DFT results

Formula & Symmetry & System & Functional & Result & measured \\
\hline
Tl2SeO3 & P-1 & - & a learned potential, which relaxed it where DFT didn't & MLFF-relaxed volume 19.71 A^3/atom; MLIP formation energy of the MLIP-relaxed structure -0.908 eV atom⁻¹; MLIP hull distance at the MLIP-optimized geometry -54 meV/atom & - \\
CdInCrS4 & Imma & - & r2SCAN & ρ 4.54 g/cm3; energy relative to the most stable decomposition products 24 meV/atom; E_coh 3.57 eV atom⁻¹ & - \\
Sc3Zr2Sn3 & P63/mcm & - & r2SCAN & ρ 5.99 g/cm3; E_coh 4.84 eV atom⁻¹; Fermi-level density of states 0.821 per eV per atom & - \\
CoRu4Al5 & P4/mmm & - & r2SCAN & ρ 7.69 g/cm3; energy relative to the most stable decomposition products 15 meV/atom; E_coh 5.46 eV atom⁻¹; Fermi-level density of states 0.68 per eV per atom & - \\
ZrHgZn & P63/mmc & - & PBEsol & cell volume per atom 18.4 A^3/atom & - \\
SrMgVN3 & Cc & - & r2SCAN & formation energy from the elements -1.22 eV atom⁻¹ & - \\
Na2NiO2 & Immm & without spin polarization & r2SCAN & calculated direct band gap 1.73 eV & - \\
H3PO & R3m & - & r2SCAN+D4 & cell volume per atom 9.5 A^3/atom & - \\
SrLaTiO4 & Fmm2 & - & r2SCAN+U & formation energy from the elements -3.41 eV atom⁻¹ & - \\
CoS & F-43m & - & r2SCAN+rVV10 & net spin moment 1.50 μB per atom & - \\
Ba3P4O13 & P-1 & - & PBE & ρ 3.66 g/cm3; energy relative to the most stable decomposition products 110 meV/atom; E_coh 5.56 eV atom⁻¹ & Ba3P4O13 (phase not stated): density = 4.1 g/cm³ (Eu-doped) \\
K2MnPdF6 & P4/m & transition: Néel & PBE force theorem, Monte Carlo & Néel temperature T_N from force-theorem exchange parameters 553 K & - \\
S3O5F6 & P1 & - & r2SCAN+D4 & ρ 2.44 g/cm3 & - \\
Sc5In3 & R-3m & - & r2SCAN & formation energy from the elements -0.42 eV atom⁻¹ & - \\
Sr2RuP & P4/nmm & - & r2SCAN & calculated bandgap energy 0.00 eV & - \\
TiNb2 & P4/nmm & - & PBE & net spin moment 0.00 μB per atom & - \\
Cs2KAs & F-43m & - & r2SCAN+rVV10 & bulk modulus B 17 GPa & - \\
PbSCl & C2/m & - & r2SCAN+rVV10 & formation energy from the elements -0.92 eV atom⁻¹ & - \\
Sr2Co2GaC & Immm & - & r2SCAN & net spin moment 0.00 μB per atom & - \\
K5AgBi2 & P63/mmc & - & r2SCAN & calculated bandgap energy 0.49 eV & - \\
Ba3P2S8 & R-3m & - & HSE06 & calculated direct band gap 2.70 eV & - \\
SrHf2Se4 & Cmcm & - & r2SCAN+rVV10 & ρ 7.54 g/cm3; energy relative to the most stable decomposition products 104 meV/atom; E_coh 5.37 eV atom⁻¹; Fermi-level density of states 0.32 per eV per atom & - \\
CsCrP2S7 & C2 & - & r2SCAN & formation energy from the elements -0.75 eV atom⁻¹ & - \\
CoMnO3 & C2/m & - & r2SCAN & formation energy from the elements -1.69 eV atom⁻¹ & - \\
Ag2S4O13 & C2 & - & r2SCAN+rVV10 & cell volume per atom 14.4 A^3/atom & - \\
ZnAl2Se4 & I-4 & - & HSEsol & calculated direct band gap 3.28 eV; ρ 4.39 g/cm3; energy relative to the most stable decomposition products -10 meV/atom & band gap = 3.52 eV (13 K, optical energy gap), density = 4.37 g/cm³ (chalcopyrite type) \\
NaCuFe2O4 & Pc & - & r2SCAN & ρ 4.41 g/cm3; energy relative to the most stable decomposition products 53 meV/atom; E_coh 4.68 eV atom⁻¹ & - \\
NiGe2 & Cmce & - & r2SCAN & formation energy from the elements -0.09 eV atom⁻¹ & - \\
CsNbB2O6 & Pmn21 & - & r2SCAN & bulk modulus B 57 GPa & - \\
Mn4CuSn2Sb2 & P-6m2 & - & r2SCAN & cell volume per atom 19.8 A^3/atom & - \\
Cs2NiSb2 & Cmcm & - & mBJ & calculated Eg^dir − Eg (mBJ) 0.04 eV & - \\
AgAl3S5 & P1 & - & r2SCANh & formation energy from the elements -1.12 eV atom⁻¹ & - \\